DFT results

* Sr3MgO4 (No. 221): rigid-ion Morse (force field) atomic volume 15.6 Å^3/atom
* ZrNb2B6 (No. 166): PET-OMAD-S (machine-learned potential) aggregate shear-wave velocity VS 5.391 km/s, Debye temperature from elastic constants 839.4 K
* LiCu2Zn (No. 225): PBEsol atomic volume 12.0 Å^3/atom
* rocksalt magnesium oxide, +3.38% shear strain between [001] and [110]: r2SCAN+D4 theoretical VBM–CBM gap 5.68 eV [measured: unstrained MgO (rock-salt, Fm-3m): band gap 7.8 eV (approximate)]
* rock-salt CaSe (Fm-3m): GW (G0W0@LDA) theoretical VBM–CBM gap 3.35 eV [measured: band gap 3.85 eV (NaCl type, single crystal, 2 K, indirect, X conduction band to Γ valence band)]
* B2 WMo: r2SCAN room-temperature resistivity 6.2 uOhm cm
* wurtzite zinc oxide: LDA theoretical smallest direct gap 0.808 eV [measured: band gap 3.37 eV (powder, 10 K, photoluminescence)]
* TiNi2B (No. 225): PBEsol crystal density 7.123 g cm⁻³, ⟨dNN⟩ 2.371 Å, unit-cell parameter a 5.476 Å, ⟨d⟩ from the B site to its 8 NNs 2.371 Å
* cubic diamond (carbon): GFN1-xTB (tight binding) hole effective mass (harmonic mean over directions) 0.427 m₀ [measured: hole mass 1.1 m_e (diamond, single crystal, effective mass from Hall data, natural p-type, Hall measurements)]
* AlBN2 (No. 160): PBEsol second-order elastic constant C33 672.9 GPa, second-order elastic constant C44 120.4 GPa, Poisson's ratio from the Hill-averaged bulk and shear moduli 0.264, Vickers hardness predicted by an empirical model 21.34 GPa, longitudinal sound speed in the polycrystalline material 11.51 km/s, aggregate shear-wave velocity VS 6.514 km/s
* potassium iodide (No. 225): PBEsol Poisson's ratio from the Hill-averaged bulk and shear moduli 0.285, longitudinal sound speed in the polycrystalline material 2.526 km/s, aggregate shear-wave velocity VS 1.384 km/s, Debye temperature from elastic constants 131.0 K [measured: Poisson's ratio 0.29 (isotropic average of measured elastic constants), longitudinal speed of sound 2.57 km/s (298 K), transverse speed of sound 1.382 km/s (rock salt, single crystal, 295 K, Hill average of single-crystal constants, ultrasonic pulse), Debye temperature 132 K (rocksalt, calorimetric, low-temperature limit)]
* Al2PAs (No. 115): PBEsol aggregate shear-wave velocity VS 3.731 km/s, Debye temperature from elastic constants 443.9 K
* zincblende silicon carbide, +1% uniaxial strain along [110]: PBE+D3(BJ) atomic volume 10.3 Å^3/atom [measured: unstrained SiC (F-43m): volume 10.35 Å³/atom (diffraction)]
* Na4I3Br (No. 221): TPSS E_form -1.46 eV/atom
* 2H-SiGe, -2.4% biaxial strain in the (0001) plane, other dimensions held: GFN1-xTB (tight binding) hole effective mass (harmonic mean over directions) 0.294 m₀, E(ε) − E(0) 16.80 meV per atom, direction-averaged in-plane stress σip (positive for tension) -5.142 GPa
* antifluorite sodium oxide, at 10 GPa: mBJ theoretical smallest direct gap 5.839 eV